Simulation summary

Ba₂MgCdGa₆ (space group No. 21) by WC (remark: doubtful: it includes the strain energy of another functional's geometry) -> energy of mixing from BaMgGa3 and BaCdGa3 in the I-4m2 structure 1.790 meV/atom
V₂GeSi₃ (space group No. 38) by HSE06 (remark: doubtful: it includes the strain energy of another functional's geometry) -> energy of formation -0.35 eV per atom
Pd₁₀ZnIn (space group No. 12) by PBEsol -> elastic Debye temperature 298.3 K
ZnSbO2I (space group P21/m) by r2SCAN (remark: doubtful: it relaxed to a cell whose proportions differ from the given one's by over 8%) -> lowest optical phonon at the zone centre (negative if imaginary) 26.06 cm⁻¹
Ba₄RhAsBrCl (space group No. 10) by PBEsol -> mean electron mass 0.41 electron masses
LaYSiSe (space group No. 160) by PET-MAD-S 1.6 (machine-learned potential) -> bulk modulus 59 GPa
Ga4BSb5 (space group I-4) by GLLB-SC -> theoretical band gap 0.66 eV
HfCoP (space group No. 187) by r2SCAN -> bulk modulus 202 GPa
HfTe (space group No. 109) by optB88-vdW -> energy relative to the P-6m2 structure 26.43 meV/atom
InAl₄P₅ (space group No. 44), [100], [001] shear strain component = +2.25% by HSE06 -> theoretical band gap 2.10 eV
Ta₂Co₃Cu (space group No. 166), [0001], [1-100] shear strain component = +6.75% by r2SCAN -> mean distance to the nearest neighbour 2.457 Å, shortest distance from Co to its first shell of neighbours 2.277 Å, longest distance from Co to its first shell of neighbours 2.393 Å
CoGa₂Se₄ (space group No. 121) by TASK -> net moment 0.00 μB per atom
HfVB4 (space group Pmma), 2 + 2 superlattice by r2SCAN -> resistivity at 300 K 30.8 μΩ cm
rock-salt lutetium monoselenide by WC -> volume 21.5 Å³ per atom [measured: volume 21.67 Å³/atom (diffraction)]
NaScO2 (space group P63/mmc) by WC -> volume 11.7 Å³ per atom [measured: NaScO2 (R-3m): volume 11.77 Å³/atom (diffraction)]
RuCoPbO₆ (space group No. 149), at a pressure of 6 GPa by HSE06 -> net moment 0.33 μB per atom
ErMnIr₄ (space group No. 216), at the lattice parameters of ErMnCo₄ by BLYP+U -> density of states within about 0.2 eV of the Fermi level 2.013 states/eV per atom, spin polarisation near the Fermi level 6.70 %, largest spin moment on one atom 3.485 μB
Ti₃Cu₂NiGaAl₂ (space group No. 38) by SevenNet-0 (machine-learned potential) (remark: doubtful: it relaxed to a cell whose proportions differ from the given one's by over 8%) -> shear modulus (Hill average) 29.24 GPa, Young's modulus (Hill average) 81.43 GPa, Poisson's ratio (Hill average) 0.392, longitudinal speed of sound in a polycrystal 5.325 km/s, transverse speed of sound in a polycrystal 2.242 km/s, elastic Debye temperature 310.5 K
L12 TaCo₃ (space group No. 221) by vdW-DF-cx -> lowest optical phonon at the zone centre (negative if imaginary) 172.3 cm⁻¹
CuInSn₂O₆ (space group No. 146) by r2SCAN -> energy of formation -1.54 eV per atom
LiBSiS₄ (space group No. 82) by rSCAN -> theoretical band gap 3.43 eV
MoAlB₄ (space group No. 191), uniaxial [1-100] strain of -1.6% by HSE06 -> theoretical band gap 0.00 eV
Cd2SeTe (space group R3m) by PBEsol -> volume 31.1 Å³ per atom
RbO₂Cl (space group No. 15) by GAM (remark: doubtful) -> mean electron mass 2.88 electron masses
ScHf₂Ir₃ (space group No. 123) by PBEsol -> energy of formation -0.92 eV per atom
CaSc₂TiO₆ (space group No. 146) by PBEsol -> energy of formation -3.38 eV per atom
Bi₂Sb₂STe₅ (space group No. 160) by r2SCAN+rVV10 -> mean electron mass 0.24 electron masses
Pb₂CaMoO₆ (space group No. 12) by PBEsol -> bulk modulus 107 GPa
L21 MnPd₂In, +1.5% (001) biaxial strain by SOGGA -> volume 15.5 Å³ per atom
BaHOAt (space group C2/m) by HSE06 -> mean distance from Ba to its 3 nearest neighbours 2.635 Å
SrCuPtSn2 (space group I-4m2) by PET-OMat-S (machine-learned potential) -> lowest optical phonon at the zone centre (negative if imaginary) -44.40 cm⁻¹
Ruddlesden-Popper barium orthostannate (space group No. 139), uniaxial [110] strain of +1% by r2SCANh+SOC -> theoretical smallest direct gap 4.554 eV